Calculated properties

LAK predicts that Mn2AlSb (space group P21) has a magnetic moment per atom of 1.4 μ_B/atom.

PBE predicts that Cs2MnS2 (space group Ibam, #72) has a mean atomic volume of 34 A^3/atom. Experiment gives it a volume of 33.54 Å³/atom (diffraction).